With PBE, we obtain for GaAlAsSb in Pmm2 a volume of 27.0 Å³/atom.
With PBEsol, we obtain for ZrTiO4 in Cm (+1% biaxial strain in the (001) plane) a volume of 13.4 Å³/atom.
Calculations on Ba₂RuSnO₆ in Fm-3m with PBEsol yield a volume of 13.5 Å³/atom.
Calculations on rock-salt HfC in Fm-3m (-3% uniaxial strain along [001]) with PBEsol yield a volume of 12.0 Å³/atom.
Calculations on Al₄NP₃ in R3m with r2SCAN yield a volume of 17.8 Å³/atom.
Calculations on SrCaMg₄ in P6₃mc with PBEsol yield a volume of 29.0 Å³/atom.
With PBEsol, we obtain for CeAuSn in P6₃mc (+2% [0001] uniaxial strain) a volume of 24.2 Å³/atom. Experiment gives unstrained CeAuSn (P63mc) a volume of 24.89 Å³/atom (diffraction).
With PBEsol, we obtain for Ga₅AlP₆ in P3m1 a volume of 20.2 Å³/atom.
With rev-vdW-DF2, we obtain for Sc2Bi2S3 in R-3m a volume of 26.0 Å³/atom.
With PBE, we obtain for WMoN₂ in P3m1 (-0.75% (11-20) biaxial strain) a volume of 11.8 Å³/atom.
With SevenNet-0 (machine-learned potential), we obtain for VIr2TaO8 in Cmm2 a volume of 11.2 Å³/atom.
With PET-MAD-S 1.6+D3(BJ) (machine-learned potential), we obtain for InB₅N₅P in Cm a volume of 12.6 Å³/atom.
Calculations on NbReS₂Se₂ in P3m1 with LDA yield a volume of 18.4 Å³/atom.
Calculations on Bi2SbS3 in P-3m1 with LDA yield a volume of 23.0 Å³/atom.
With PBE+D3(BJ), we obtain for Sc₂S₂Se in P-3m1 a volume of 27.0 Å³/atom.
Calculations on Ge₁₅Si in Pm with PBEsol yield a volume of 22.7 Å³/atom.